Calculated properties

crystal; space group; case; theory; remark; result; experiment
monoclinic Pd2PtCoSi4; No. 6; -; GGA-PBEsol; -; formation energy from the elements -0.7 eV/atom; -
tetragonal Rb2Mg2SbBi; No. 99; -; GW (G₀W₀@PBE); -; calculated bandgap energy 1.0 eV; -
hexagonal CuNi2Co; No. 187; -; GGA-PBE; -; magnetic moment per atom 0.7 μ_B/atom; -
Cr2MnB2; P4/mbm; -; MACE-MPA-0 (machine-learned potential); not the ground state; "elastic stiffness c44 227.4 GPa; Poisson's ratio (Voigt–Reuss–Hill average) 0.214; polycrystalline longitudinal elastic wave velocity vl 8.713 km/s; transverse sound velocity vt of the polycrystalline aggregate 5.255 km/s; θD^el 837.1 K"; -
CsCl-type AgI; No. 221; -; vdW-DF; -; volume per atom 31 Å^3/atom; AgI (P6mm): volume = 34.45 Å³/atom (diffraction)
CuAu-ordered In0.5Ga0.5Sb; No. 115; -; PET-OMAD-S (machine-learned potential); -; bulk modulus K 43 GPa; -
CdSc2Te4; I-4; -3% uniaxial strain along [001]; GGA-PBE; -; calculated direct band gap 1.713 eV; -
NbMoCo6; P-6m2; -3.6% uniaxial strain along [11-20]; PET-OMat-S (machine-learned potential); -; volume per atom 12 Å^3/atom; -
cubic In3SrNaP4; No. 215; +1% biaxial strain in the (001) plane; HSE; -; calculated bandgap energy 0.9 eV; -
rhombohedral WTiCAl; No. 160; -; optB86b-vdW; -; calculated bandgap energy 0.0 eV; -
monoclinic Cd6S2SeTe3; No. 8; -; GGA-PBE; doubtful: it includes the strain energy of another functional's geometry; formation energy from the elements -0.5 eV/atom; -
trigonal SnSi5C6; No. 156; -4.5% uniaxial strain along [0001]; GGA-PBEsol; -; "energy difference ΔE with respect to the unstrained lattice 36.00 meV/atom; σ_uniaxial (tensile > 0) -23.03 GPa"; -
monoclinic AlB3N4; No. 6; +1.8% shear strain between [100] and [010]; GFN1-xTB (tight binding); doubtful; directionally averaged hole effective mass (harmonic mean) 1.308 m_e; -
rutile TiO2; No. 136; +1.2% biaxial strain in the (001) plane; GW (G₀W₀@PBEsol); -; calculated bandgap energy 3.3 eV; unstrained TiO2 (rutile, P42/mnm): band gap = 3.0 eV (direct)
Nb3GeS4O; P-6m2; -; GGA-PBE; -; volume per atom 19 Å^3/atom; -
orthorhombic TiSi; No. 65; -; GGA-PBEsol; without LO-TO splitting; ω_max(Γ) 365 cm^-1; -
tetragonal ScSi2NbO8; No. 119; -1.2% biaxial strain in the (110) plane; GGA-PBEsol; -; conduction-band effective mass 1.72 m_e; -
rhombohedral In2CO; No. 166; -0.8% uniaxial strain along [0001]; GGA-PBE; -; "density of electronic states g(E) within roughly 0.2 eV on either side of the Fermi level 0.196 states/eV per atom; avg. Fermi velocity vF 4.815 10⁵ m/s; energy difference ΔE with respect to the unstrained lattice 0.548 meV/atom; σ_uniaxial (tensile > 0) -1.539 GPa"; -
tetragonal ZrSiN2; No. 123; -; PET-MAD-S 1.6 (machine-learned potential); -; "elastic stiffness c44 61.70 GPa; Poisson's ratio (Voigt–Reuss–Hill average) 0.287; polycrystalline longitudinal elastic wave velocity vl 7.809 km/s; transverse sound velocity vt of the polycrystalline aggregate 4.271 km/s; θD^el 632.6 K"; -
rhombohedral ordered BiSbS1.5Te1.5; No. 160; -; r²SCAN+D3(BJ); doubtful: the k-points may have missed a band edge, or a crossing of bands; conduction-band effective mass 0.60 m_e; -
monoclinic Y2La4O9; No. 12; -1.5% biaxial strain in the (001) plane; GGA-PBEsol; -; conduction-band effective mass 1.18 m_e; -
trigonal Bi5AsSe3Te3; No. 156; -; RPBE+D3; doubtful: the gap is so narrow that the bands may be inverted; conduction-band effective mass 0.27 m_e; -
BaCo4In2Ge4; I-42m; -; GGA-PBE; -; magnetic moment per atom 0.0 μ_B/atom; -
orthorhombic Mo2Ta; No. 69; on the lattice of WMo2; GGA-PBE; -; calculated bandgap energy 0.0 eV; -
HfSiO4; Ima2; -; HSE06@PBE; -; calculated direct band gap 6.081 eV; -
orthorhombic BaI2; -; -; r²SCAN; -; lowest optical phonon frequency at Γ (imaginary shown as negative) 24.30 cm^-1; -
NaScNb2O6; P4/mmm; -; GGA-PBE; -; calculated bandgap energy 0.0 eV; -
trigonal ZrTe2; No. 164; +2% biaxial strain in the (0001) plane; r²SCAN; -; "density of electronic states g(E) within roughly 0.2 eV on either side of the Fermi level 0.228 states/eV per atom; avg. Fermi velocity vF 4.538 10⁵ m/s"; -
tetragonal CoMnAs; No. 129; -; MACE-MPA-0 (machine-learned potential); -; volume per atom 14 Å^3/atom; -
orthorhombic PdPtFe2; No. 65; -; DFT-LDA; -; magnetic moment per atom 1.6 μ_B/atom; -
InAlPSb; P3m1; -3% biaxial strain in the (11-20) plane, other dimensions held; PET-MAD-S 1.6 (machine-learned potential); -; "energy difference ΔE with respect to the unstrained lattice 22.16 meV/atom; average in-plane stress (tensile positive) -4.622 GPa"; -
monoclinic Al4GaYN6; No. 8; -; GGA-PBEsol; -; volume per atom 12 Å^3/atom; -